r²SCAN gives tetragonal rutile VO2 a mean atomic volume of 9.7 A^3/atom. In the lab, it shows a volume of 9.77 Å³/atom (diffraction).

r²SCAN predicts that Na3Zr4Se7 [R3] has a mean atomic volume of 21.6 A^3/atom.

AMSET without the carriers' screening of phonons (r2SCAN's bands fitted to HSE06's, with spin-orbit coupling) predicts that NaAg3Ni2O6 [R-3c] (temperature: 600, bands: hse06, carriers: electrons, doping: 19) has a thermoelectric power from AMSET for 10¹⁹ electrons/cm³ at 600 K of -536 μV K⁻¹, a maximum n-type power factor at 600 K (AMSET) of 59.2 μW/(cm K²), an n-type PF_max at 600 K (AMSET, best axis) of 79.0 μW/(cm K²), a thermoelectric power factor (PF) anisotropy ratio, best/worst axis, with electron doping optimised for the best axis (AMSET, T = 600 K) of 4.0 and a peak n-type ZT at 600 K with an assumed lattice thermal conductivity of 1.79.

r2SCAN+D3 gives BaLiAsSe3 [P-3] a mean atomic volume of 26.6 A^3/atom.